DFT results

DFT (PBE) run on palladium (Pd) finished: elastic constant C44 = 69.49 GPa, Poisson's ratio (Hill average) = 0.374, longitudinal speed of sound in a polycrystal = 4.494 km/s, transverse speed of sound in a polycrystal = 2.018 km/s, elastic Debye temperature = 272.0 K [experiment: C44 71.6 GPa (fcc), Poisson's ratio 0.393 (polycrystal, static optical interferometry), longitudinal speed of sound 4372 m/s (polycrystal, 293 K), transverse speed of sound 1.958 km/s (298 K, quasi-isotropic), Debye temperature 275 K (from elastic constants, elastic constants extrapolated to 0 K)]
DFT (PBE) run on magnesium monoxide (MgO) finished: density = 3.495 g/cm³, mean distance to the nearest neighbour = 2.123 Å, lattice constant a = 4.247 Å, mean distance from the O site to its 6 nearest neighbours = 2.123 Å [experiment: density 3.58 g/cm³ (Irtran 5), a = 4.208 Å (B1)]
DFT (PBEsol) run on trigonal GeNi3PtSi (space group P3m1) finished: volume = 11.9 Å³ per atom
PET-OMat-S (machine-learned potential) run on hexagonal niobium monoarsenide (NbAs) (space group P-6m2) finished: formation energy = -0.66 eV per atom
PET-OMAD-S (machine-learned potential) run on cubic germanium(II) telluride (GeTe) (space group F-43m) finished: energy relative to the R3m structure = 344.0 meV/atom
DFT (PBEsol) run on orthorhombic Bi4CaMgMn2 (space group Pmm2), at 6 GPa finished: lattice constant a = 4.341 Å, lattice constant b = 4.344 Å, lattice constant c = 9.460 Å, density = 9.402 g/cm³, mean distance to the nearest neighbour = 2.899 Å, shortest distance from Mg to its first shell of neighbours = 3.021 Å
DFT (LDA) run on monoclinic disodium carbonate (Na2CO3) (space group C2/m), +3% biaxial strain in the (001) plane, other dimensions held finished: calculated band gap = 3.63 eV
optB88-vdW run on monoclinic Al2GaIn5Se8 (space group C2) (remark: doubtful: it includes the strain energy of another functional's geometry) finished: formation energy = -0.62 eV per atom
DFT (PBEsol) run on rhombohedral CIn2Te (space group R3m), +1% biaxial strain in the (0001) plane finished: strain normal to the (0001) plane = -0.487 %
PET-MAD-S 1.6 (machine-learned potential) run on tetragonal FH2La (space group P4/mmm) finished: lowest optical phonon at the zone centre (negative if imaginary) = 70.65 cm⁻¹
rev-vdW-DF2 run on BAs (space group P63/mmc), +1.5% uniaxial strain along [11-20] finished: calculated band gap = 0.00 eV [experiment: unstrained BAs (zincblende, F-43m): band gap 1.83 eV (single crystal, UV-Vis transmission)]
DFT (PBE) run on orthorhombic O8Ti3Zr (space group Cmmm) finished: volume = 11.2 Å³ per atom